Simulation summary

According to r²SCAN, RbCrIO6 [C2] has a largest spin moment within a sphere of 1.62 μB. According to r²SCAN, orthorhombic VGe [Cmcm] has a largest spin moment within a sphere of 1.05 μB. Experiment gives Ba2CoO4 (P21/c) an ordered moment of 2.69 μB (for Co, at 5 K, by neutron diffraction, on a single crystal). At the r²SCAN+U level, monoclinic Ba2CoO4 [P21/c] shows a largest spin moment within a sphere of 2.94 μB and a best other order less best altermagnet of -4.8 meV per magnetic atom. According to r²SCAN, tetragonal Hf5Mn4Cu [P4/mmm] has a largest spin moment within a sphere of 3.46 μB.